Calculated properties

| crystal | space group | case | method | remark | result | experiment |
|---|---|---|---|---|---|---|
| SrInAlS4 | P4/nbm | - | DFT (PBEsol) | - | reciprocal of the direction-averaged inverse hole effective mass 1.037 m_e; G_Hill 19.86 GPa; Young's modulus E in the Hill approximation 50.44 GPa; elastic stiffness constant C11 60.99 GPa; elastic stiffness constant C12 18.67 GPa | - |
| TiSn4S10 | P-3m1 | - | rMS-RPBEl | doubtful: it includes the strain energy of another functional's geometry | formation energy from the elements -0.46 eV atom⁻¹ | - |
| TaNb2Cr2N5 | Imm2 | at 15 GPa | r2SCAN+rVV10 | - | net spin moment 0.49 μ_B/atom | - |
| HfTaGe | I4/mmm | - | DFT (PBEsol) | - | V/N 17.9 Å³/atom | - |
| In4GaN4As | I-4m2 | - | vdW-DF-cx | - | DOS near E_F (about ±0.2 eV) 0.132 states/eV per atom | - |
| Ta2PtSiGe | I4/m | - | r2SCAN+SOC | - | V/N 15.5 Å³/atom | - |
| H-type La2Si2O7 | P-1 | under uniaxial strain of -0.75% in the [010] direction | DFT (r2SCAN) | - | lowest optical phonon frequency at Γ (imaginary shown as negative) 51.38 cm^-1; average electronic part of the relative permittivity 3.465; long-wavelength refractive index n_∞ averaged over polarisation directions 1.861 | unstrained La2Si2O7 (phase not stated): refractive index = 1.762 (at 589 nm, greatest principal value) |
| Na4MgSi2Se6 | C2 | -3% axial strain along [100] at fixed cross-section | hybrid DFT (HSE06) | - | average nearest-neighbor distance 2.509 Å; distance from silicon to the closest atom in its first coordination shell 2.261 Å; maximum distance from Si to its first-shell neighbors 2.297 Å | - |
| In6WO12 | R-3 | (11-20) in-plane biaxial strain of +1.5% | PET-MAD-S 1.6 (machine-learned potential) | - | V/N 12.5 Å³/atom | unstrained In6WO12 (R-3): volume = 12.19 Å³/atom (diffraction) |
| KTlO | C2/m | +1.6% uniaxial strain along [100] | vdW-DF | - | computed band gap 1.28 eV | - |
| PuIr3B2 | P6/mmm | (0001) in-plane biaxial strain of +2.4% | DFT (PBEsol) | - | V/N 13.6 Å³/atom | - |
| HfSn2S6 | - | isolated sheet | DFT (PBEsol) | - | reciprocal of the direction-averaged inverse hole effective mass 0.358 m_e | - |
| Sr3In2O5Te | P4/mmm | - | DFT (PBEsol) | - | B_0 82 GPa | - |
| 1T-Nb2CS2 | P-3m1 | external pressure of 0.5 GPa | r2SCAN+D3(BJ) | - | a-axis lattice constant 3.268 Å; lattice parameter c 8.523 Å; calculated density 5.517 g/cc; average nearest-neighbor distance 2.332 Å; distance from carbon to the closest atom in its first coordination shell 2.230 Å; maximum distance from C to its first-shell neighbors 2.230 Å | Nb2CS2 (P-3m1) at ambient pressure: a = 3.269, c = 8.547 Å (diffraction) |
| W2Ru4IrPt | C2 | C2 ordered phase | hybrid DFT (HSE06) | - | DOS near E_F (about ±0.4 eV) 0.319 states/eV per atom | - |
| CsTmO2 | R-3m | - | HSEsol | - | net spin moment 0.50 μ_B/atom | - |
| Ga2Al2PAs3 | P3m1 | +2% axial strain along [0001] at fixed cross-section | GFN1-xTB (tight binding) | - | elastic strain energy 3.296 meV/atom; applied uniaxial stress (σ > 0 for tension) 2.316 GPa | - |
| Cu4GeTe5 | R-3m | in the unit cell of Sn4GeTe5 | hybrid DFT (HSE06) | - | computed band gap 0.00 eV | - |
| SnZrO3 | P4mm | - | WC | - | electron effective mass m* 0.35 m_e | - |
| α-Mg2V2O7 | P21/c | - | DFT (r2SCAN) | without LO-TO splitting | top zone-centre optical mode 999 cm^-1 | - |
| In3GaTeS3 | Pm | - | DFT (r2SCAN) | - | reciprocal of the direction-averaged inverse hole effective mass 1.788 m_e | - |
| Pb2Sn2MgS5 | R3m | external pressure of 8 GPa | OFR2 | - | computed band gap 0.00 eV | - |
| wurtzite-derived Zn2PN3 | - | - | PET-OMAD-S (machine-learned potential) | - | V/N 10.4 Å³/atom | - |
| PdHgCu3 | C2/c | - | DFT (r2SCAN) | - | formation energy from the elements -0.01 eV atom⁻¹ | - |